Calculations on antifluorite dimagnesium carbide with AM05 yield a volume of 13.3 Å³ per atom.
Calculations on SnSc2Te4 in I-4m2 with DFT-r2SCAN yield a harmonic average of the effective mass of holes over crystal directions of 0.444 m0.
With PBE+D3(BJ), we obtain for 3R-niobium diselenide a volume of 20.9 Å³ per atom. As measured, NbSe2 (R3m) has a volume of 21.62 Å³/atom (diffraction).
With GFN1-xTB (tight binding), we obtain for B1 gallium(III) arsenide a volume of 19.7 Å³ per atom. In experiments on GaAs (F-43m), the volume is 22.59 Å³/atom (diffraction).
With optB88-vdW, we obtain for NbMoS2Se2 in P3m1 an electronic density of states near the Fermi level (within about 0.2 eV) of 0.489 states/eV per atom.
With DFT-PBEsol, we obtain for InGa2As3 in I-4m2 (+1.6% biaxial strain in the (001) plane) a lattice strain Δd/d_0 of the (001) planes of -1.592 %.
With DFT-PBEsol, we obtain for SbGa3O6 in R3 a volume of 10.8 Å³ per atom.
With PET-MAD-S 1.6 (machine-learned potential), we obtain for HfTi3Si8 in C222 (+2% biaxial strain in the (001) plane, other dimensions held) a strain energy per atom of 11.26 meV per atom and an average in-plane stress (σ_xx + σ_yy)/2 (tensile > 0) of 5.992 GPa.
Calculations on double perovskite Ba2YBiO6 in Fm-3m with DFT-PBE (remark: doubtful) yield a static dielectric constant of 57.8.
Calculations on Hf3Ti4N7 in R-3m (+1.6% (0001) biaxial strain) with PET-MAD-S 1.6 (machine-learned potential) yield a volume of 10.6 Å³ per atom.
With DFT-r2SCAN, we obtain for molybdenum a K_0 of 273 GPa. When it is measured, the bulk modulus is 261.2 GPa.
Calculations on zirconium tetraiodide in P2/c with DFT (LDA) (remark: doubtful) yield a conduction-band effective mass of 1.51 m0.
With DFT-HSE06, we obtain for TlGa3AlSb5 in R3m a computed bandgap of 0.00 eV.
With r2SCAN+D3(BJ), we obtain for copper(II) telluride in Fm-3m a transverse acoustic velocity v_T in polycrystalline form of 1.864 km s⁻¹ and a Debye temperature Θ_D from the average sound velocity of 230.4 K.
With DFT-PBE, we obtain for Ni2InSb in Pmn2_1 (-1% strain applied along the [100] axis) an electronic density of states near the Fermi level (within about 0.2 eV) of 0.364 states/eV per atom, a strain energy per atom of 0.317 meV per atom and an applied uniaxial stress (σ > 0 for tension) of -0.477 GPa.
With DFT-r2SCAN, we obtain for KFeVO4 in Cmcm a maximum spin magnetic moment on a single atom of 3.620 Bohr magnetons.